{"formula": "cubic manganese (Mn)", "sg": "Im-3m, no. 229", "case": "at 10 GPa", "experiment": "Mn (I-43m) at ambient pressure: volume 12.20 Å³/atom (diffraction)", "xc": "DFT-PBEsol", "V/N [Å^3/atom]": 10}
{"formula": "monoclinic Ba3In2As2P2", "sg": "Cm, no. 8", "case": "+1.5% isotropic strain within the (001) plane", "xc": "evGW@r2SCAN", "calculated VBM–CBM gap [eV]": 0.8}
{"formula": "Sn2Ge5Se3Te4", "sg": "Cm", "xc": "SevenNet-l3i5 (machine-learned potential)", "lowest zone-centre optic mode frequency (negative when imaginary) [cm⁻¹]": 16.84}
{"formula": "orthorhombic CaFeRhP2", "sg": "F222, no. 22", "case": "I-4m2 configuration", "xc": "HSEsol", "DOS within ~0.4 eV of EF [states/eV per atom]": 0.228}
{"formula": "spinel ZnTi2O4", "case": "-2% isotropic strain within the (111) plane", "xc": "DFT-PBEsol", "DOS within ~0.4 eV of EF [states/eV per atom]": 0.545, "strain energy [meV per atom]": 6.326, "average in-plane stress (tensile positive) [GPa]": -4.682}
{"formula": "monoclinic CaPdGe", "sg": "P21/c, no. 14", "xc": "AM05", "DOS within ~0.4 eV of EF [states/eV per atom]": 0.404}
{"formula": "rhombohedral Ni7Co", "sg": "R-3m, no. 166", "xc": "DFT-PBEsol", "remark": "doubtful: the cell is unstable against strain in DFT", "C11 [GPa]": 383.9, "C12 [GPa]": 183.6, "C13 [GPa]": 108.0, "C33 [GPa]": 460.8, "C44 [GPa]": 29.34}
{"formula": "Mg3Cd2Zn3O8", "sg": "Cm", "xc": "GLLB-SC", "me* [m_0]": 0.35}